Simulation summary

| Formula | Space group | Method | Remark | Result | experiment |
|---|---|---|---|---|---|
| zircon-type lutetium orthophosphate | #141 | BLYP | - | unit-cell edge length a 6.931 Å; unit-cell edge length c 6.050 Å | a = 6.792, c = 5.954 Å (zircon) |
| rocksalt europium(II) telluride | #225 | r²SCAN+rVV10 | the same as without the splitting, since it is a metal in r²SCAN+rVV10 | highest zone-centre mode frequency (LO/TO splitting included) 116 cm⁻¹ | EuTe (phase not stated): zone-centre LO phonon 145 cm⁻¹ (1.8 K, resonant Raman scattering) |
| aluminate sodalite Ca4Al6WO16 | #217 | HSE06, corrected for spin-orbit coupling | - | computed minimum direct band gap 5.54 eV | - |
| tetragonal zircon BVO | - | revPBE | - | unit-cell edge length a 7.468 Å; unit-cell edge length c 6.496 Å | a = 7.303, c = 6.458 Å (dreyerite, zircon type) |
| alpha-phosphorus sesquisulfide | - | OFR2 | - | average volume per atom 25.0 Å³/atom | volume 24.29 Å³/atom (diffraction) |
| corundum-type Mg4Ta2O9 | P-3c1 | PBE | the highest polar mode's | TO phonon wavenumber at the Brillouin zone centre 733 cm⁻¹ | - |
| rock-salt MgS | Fm-3m | rVV10 | - | average volume per atom 18.0 Å³/atom | volume 17.61 Å³/atom (diffraction) |
| C54-titanium disilicide | - | LAK | - | elastic stiffness c33 439 GPa; elastic stiffness c44 78.0 GPa; elastic stiffness c66 123 GPa | - |